With GFN1-xTB (tight binding), we obtain for GaB3N2P2 (P3m1) a cell volume per atom of 14 A^3/atom.

Calculations on CdCoO2 (P-4m2) with SevenNet-l3i5 (machine-learned potential) (remark: not the ground state) yield a Voigt–Reuss–Hill shear modulus of 21.05 GPa, an E_Hill of 58.76 GPa, a C11 of 133.8 GPa, a C12 of 56.07 GPa, a C13 of 87.97 GPa and a C33 of 117.2 GPa.

Calculations on Mg2AsCl (P3m1) with GGA-PBEsol (remark: doubtful) yield a reciprocal of the direction-averaged inverse hole effective mass of 0.297 m₀.

Calculations on LiNa2CuSe2 (P-6m2) with GGA-PBEsol yield a theoretical density of 3.874 g/cc, an average nearest-neighbor distance of 2.627 Å, an a of 4.148 Å, a lattice constant c of 7.894 Å and a mean distance between the sodium site and the 14 closest atoms of 3.224 Å.

Calculations on α-MoSi2 (I4/mmm) with GGA-PBE yield a cell volume per atom of 14 A^3/atom. Experiment gives it a volume of 13.42 Å³/atom (diffraction).

With GW (G₀W₀@PBEsol), we obtain for LaY2ScO6 (P3m1) a computed minimum direct band gap of 5.749 eV.

Calculations on RuCuAl2 (Cmme) (ε_[100] = -2.4%, uniaxial) with r²SCAN yield a cell volume per atom of 13 A^3/atom.

With GGA-PBEsol, we obtain for ordered W0.6Mo0.4N (P-6m2) (ε_[11-20] = +1.6%, uniaxial) a lattice constant c of 14.26 Å, a theoretical density of 13.35 g/cc, an average nearest-neighbor distance of 2.160 Å, a shortest N–neighbor distance in the first coordination shell of 2.144 Å, a longest N bond length in the first coordination shell of 2.221 Å and a mean strain normal to the load axis of -0.377 %.

With r²SCAN, we obtain for α-CdSO4 (Pmn21) (remark: without LO-TO splitting) a highest-frequency Γ mode without LO–TO splitting of 1140 cm⁻¹.

With PET-OMat-S (machine-learned potential), we obtain for ordered IrGe0.25Si0.75 (R3) a cell volume per atom of 14 A^3/atom.

Calculations on In2GaAs3 (P3m1) with PET-OMat-S (machine-learned potential) yield a compression modulus of 51 GPa.

With MACE-MPA-0 (machine-learned potential), we obtain for KTaO3 (Pm-3m) (+2.4% biaxial strain in (111), no Poisson relaxation) a total energy per atom referenced to zero strain of 18.43 meV/atom and an average of the two in-plane principal stresses (tension taken as positive) of 8.984 GPa.

Calculations on β-HgS (F-43m) with Stillinger-Weber (force field) (remark: without LO-TO splitting) yield a highest-frequency Γ mode without LO–TO splitting of 349 cm⁻¹. Measurements on HgS (F-43m) find a highest zone-centre phonon of 177 cm⁻¹ (film, optical spectra).

Calculations on GaAl2As3 (P3m1) (biaxial ε_∥ = -1.2%, (0001) plane) with PET-MAD-S 1.6+D3(BJ) (machine-learned potential) yield a lowest ω_opt(Γ) (< 0 if imaginary) of 61.85 cm⁻¹.

Calculations on Sc2GaN3 (I4/mmm) with PET-OMat-S (machine-learned potential) yield a C44 of 145.2 GPa, a Voigt-Reuss-Hill Poisson ratio ν_VRH of 0.220, a polycrystalline longitudinal elastic wave velocity v_l of 8.472 km/s, a polycrystalline transverse sound velocity of 5.077 km/s and a Debye temperature from elastic constants of 750.2 K.

Calculations on GaP (P63mc) (lattice parameters set to GaAs values) with PBE0 yield a computed minimum direct band gap of 2.081 eV. When GaP (P63mc) is measured, the band gap is 2.19 eV (nanostructure, film, 10 K, photoluminescence excitation).

With GGA-PBE, we obtain for ordered In0.5Al0.25Ga0.25P0.75As0.25 (Pmm2) (at 1 gigapascals) (remark: doubtful) a static dielectric constant κ of 13.

With GFN1-xTB (tight binding), we obtain for a two-dimensional crystal of ordered W0.5Mo0.5S2 a reciprocal of the direction-averaged inverse hole effective mass of 1.170 m₀.

Calculations on alpha-cristobalite SiO2 (biaxial ε_∥ = +2.4%, (001) plane) with GGA-PBE yield a computed E_gap of 5.4 eV. In experiments on unstrained SiO2 (amorphous, fused silica), the band gap is 9.0 eV (298 K).

With PBE+D3(BJ), we obtain for ZrTi2SnTe8 (C2/m) a formation enthalpy of -0.5 eV/atom.

With PET-OMat-S (machine-learned potential), we obtain for In3AuSn (Cm) (remark: doubtful) a formation enthalpy of -0.1 eV/atom.

With rigid-ion Morse (force field), we obtain for Ba3Zr2SnO9 (Cmmm) a lowest ω_opt(Γ) (< 0 if imaginary) of 93.05 cm⁻¹.

Calculations on ordered Hf0.5Zr0.25Ti0.25N (Cmmm) with GGA-PBE yield a cell volume per atom of 11 A^3/atom.

With PET-OMat-S (machine-learned potential), we obtain for PdPt3Ni4Si8 (Pm) a cell volume per atom of 14 A^3/atom.